Computed values

When MgCd3Se4 [P-43m] (start: r²SCAN) is calculated with GW (G0W0@r²SCAN), the theoretical band gap is 2.38 eV. When SrTiSi2O7 [P2_1/c] is calculated with HSE06 hybrid DFT, the theoretical band gap is 4.92 eV. When CuAlSeS [Cc] is calculated with r2SCAN meta-GGA, the theoretical band gap is 1.88 eV. We ran DD-r²SCANH with spin-orbit coupling on Ag2GeSe2S [Cmc2_1] and found that its theoretical band gap is 1.14 eV. We ran r²SCAN0 on Sr24Hf5SbO36 [P-3] and found that its theoretical band gap is 1.96 eV. When InAl2Sb3 [Cc] is calculated with HSE06 hybrid DFT, the theoretical band gap is 1.62 eV. We ran r2SCAN meta-GGA on HfNb2Re [Immm] and found that its theoretical band gap is 0.00 eV. When Cu12PtO4(PO4)3 [Cm] is calculated with HSE06 hybrid DFT, the theoretical band gap is 0.00 eV. When Sr2Zn3As2O2 [I4/mmm] is calculated with HSE06 hybrid DFT, the theoretical band gap is 1.52 eV. When Ag2Al2Te3S [C2] is calculated with DD-RSH-CAM with spin-orbit coupling, the theoretical band gap is 2.40 eV. When Hf4TiRhSb2 [I4/mcm] (no spin) is calculated with r2SCAN meta-GGA, the theoretical band gap is 0.00 eV. We ran r2SCAN meta-GGA on BaSn2Bi [Cm] and found that its theoretical band gap is 0.00 eV. When ScSbSe3 [R3m] is calculated with HSE06 hybrid DFT, the theoretical band gap is 1.27 eV. When ScTe2 [Immm] is calculated with HSE06 hybrid DFT, the theoretical band gap is 0.00 eV. We ran GW (G0W0@r²SCAN) on CaO2 [I4/mmm] (start: r²SCAN) and found that its theoretical band gap is 6.42 eV. We ran DFT (PBEsol) on La2Pd4Al3 [Cmce] and found that its theoretical band gap is 0.00 eV. When MgSbF5 [P2_1/c] is calculated with HSE06 hybrid DFT, the theoretical band gap is 5.59 eV. We ran DD-r²SCANH with spin-orbit coupling on Ca2CdZn2Se5 [I-4m2] and found that its theoretical band gap is 2.84 eV. We ran HSE06 hybrid DFT on BiTiNbO6 [P1] and found that its theoretical band gap is 3.73 eV. We ran HSE06 hybrid DFT on GeSiSe3 [P21/c] and found that its theoretical band gap is 2.34 eV. We ran TASK on YSc2N3 [P-3m1] and found that its theoretical band gap is 0.82 eV. When SrCuSF [P4/nmm] is calculated with HSE06 hybrid DFT, the theoretical band gap is 2.87 eV. As measured, it has a band gap of 3.1 eV. We ran r2SCAN meta-GGA on SmBiO4 [C2/c] (remark: 4f levels left out) and found that its theoretical band gap is 1.23 eV. We ran HSE06 hybrid DFT on CuGaSeS [Cc] and found that its theoretical band gap is 1.74 eV. Experiment gives CuGaSeS (I-42d) a band gap of 2.08 eV (experimental value quoted from Samanta).